Calculated properties

Task: estimate the PET-MAD-S 1.6 (machine-learned potential) result for trigonal Tl2As2TiS6 in P-3, No. 147.
Answer: shear modulus (VRH average) 15.52 GPa, VRH-averaged elastic modulus E 39.96 GPa, stiffness matrix element C11 82.00 GPa, stiffness matrix element C12 36.97 GPa, stiffness matrix element C13 13.06 GPa and stiffness matrix element C33 32.46 GPa

Q: What does DFT-PBE give for HoCrB3C in Pbam?
A: The volume is 9.4 Å^3/atom.

Task: estimate the DFT-PBE result for wurtzite CdTe in P63mc (+2% biaxial strain in the (11-20) plane).
Answer: calculated lowest direct bandgap 0.652 eV
Experiment gives CdTe (wurtzite, P63mc) a band gap of 1.53 eV (nanostructure, micro-photoluminescence).

Q: What does DFT-PBEsol give for monoclinic Na2H8AsPO10 in Pm, No. 6 (at 3 GPa)?
A: The electron band mass is 0.68 mₑ.

Q: What does PET-OMat-S (machine-learned potential) give for Cs2Ge2Br3I3 in Pmmm?
A: The bulk modulus B_0 is 20 GPa.

Task: estimate the rev-vdW-DF2 result for Mo4SeTe7 in P3m1 (-0.5% uniaxial strain along [1-100]).
Answer: calculated lowest direct bandgap 0.598 eV

Q: What does MACE-MPA-0+D3(BJ) (machine-learned potential) give for hexagonal Al2SeS in P-6m2, No. 187?
A: The bulk modulus B_0 is 38 GPa.

Task: estimate the DFT-r2SCAN result for tetragonal Pb4SnSe5 in I4/mmm, No. 139 (+1.6% biaxial strain in the (001) plane).
Answer: volume 29.9 Å^3/atom

Q: What does DFT-PBEsol give for hexagonal Cs2S (dicesium sulfide) in P63/mmc, No. 194 (on the lattice of Cs2Se)?
A: The mean nearest-neighbour (NN) spacing is 3.582 Å and the mean distance between the sulfur site and the 3 closest atoms is 3.423 Å.

Task: estimate the BLYP result for anatase-type ZrO2 in I41/amd.
Answer: lowest zone-centre optic mode frequency (negative when imaginary) 135.8 cm⁻¹, ⟨ε_∞⟩ 4.383, zero-frequency electronic refractive index (directional average) 2.094 and refractive index difference n_e − n_o -0.045
As measured, ZrO2 (phase not stated) has an electronic permittivity of 4.8 (refractive index squared), a refractive index of 2.2 (average index) and a size of the birefringence of 0.07.

Task: estimate the WC result for monoclinic Co3ZnF8 in P2/m, No. 10 (+3% uniaxial strain along [010]).
Answer: magnetic moment per atom 0.75 Bohr magnetons per atom

Q: What does DFT-PBE give for monoclinic TiTa4NbC6 in Cm, No. 8?
A: The lattice constant a is 10.45 Å, the lattice parameter b is 3.151 Å, the c is 8.907 Å, the density ρ is 11.72 g/cm3, the mean nearest-neighbour (NN) spacing is 2.207 Å and the β (conventional cell) is 115.2 degrees.

Q: What does DFT-r2SCAN give for tetragonal HfZrO4 (hafnium zirconate) in P-4m2, No. 115 (+1.5% biaxial strain in the (100) plane)?
A: The c is 5.294 Å, the density ρ is 8.101 g/cm3, the mean nearest-neighbour (NN) spacing is 2.060 Å, the d_min(Zr–first shell) is 2.054 Å, the longest Zr bond length in the first coordination shell is 2.081 Å and the ε_zz (z normal to the (100) plane) is -1.164 %.

Q: What does DFT-PBE give for monoclinic HfZr3O8 in Pm, No. 6 (+2.4% biaxial strain in the (001) plane) (remark: doubtful)?
A: The electron band mass is 1.71 mₑ.

Task: estimate the DFT-PBEsol result for rhombohedral YAlO3 (yttrium monoaluminate) in R-3c, No. 167 (remark: doubtful).
Answer: lowest zone-centre optic mode frequency (negative when imaginary) 12.24 cm⁻¹

Q: What does DFT-PBE give for LiAgP2S6 in C2 (-0.5% biaxial strain in the (010) plane) (remark: doubtful)?
A: The harmonic mean of the directional hole effective masses is 1.007 mₑ.

Task: estimate the DFT-r2SCAN result for monoclinic Cu4In3GaO8 in P2/m, No. 10 (+3% uniaxial strain along [100]).
Answer: electron band mass 0.49 mₑ

Q: What does SevenNet-l3i5 (machine-learned potential) give for HfV3O8 in Immm?
A: The lowest zone-centre optic mode frequency (negative when imaginary) is 81.87 cm⁻¹.

Task: estimate the DFT (LDA) result for a sheet of HfZrSnSe6.
Answer: ionization energy 5.93 eV

Q: What does PBE+U give for orthorhombic RbGdCdSe3 in Cmcm, No. 63?
A: The magnetic moment per atom is 0.00 Bohr magnetons per atom.

Task: estimate the r2SCAN+D3(BJ) result for tetragonal KLaHf2O6 in I-42m, No. 121.
Answer: lowest zone-centre optic mode frequency (negative when imaginary) -82.36 cm⁻¹

Q: What does PBE+U give for monoclinic CaLaCo3O7 in P21, No. 4?
A: The largest local magnetic moment (spin contribution) is 2.930 Bohr magnetons.

Task: estimate the DFT-PBE result for orthorhombic LiC in Immm, No. 71 (-1% biaxial strain in the (001) plane).
Answer: lattice constant a 3.592 Å, lattice parameter b 4.782 Å, c 5.387 Å, density ρ 1.360 g/cm3, mean nearest-neighbour (NN) spacing 1.718 Å and d_min(C–first shell) 1.257 Å
As measured, LiC (Immm) has a = 3.652, b = 4.831, c = 5.434 Å (diffraction, on the paper's own axes). As measured, unstrained LiC (orthorhombic, Immm) has a density of 1.31 g/cm³ (X-ray).

Q: What does SCAN give for rhombohedral Li2BiNbO6 in R-3, No. 148 (remark: doubtful: it includes the strain energy of another functional's geometry)?
A: The E_f is -2.06 eV per atom.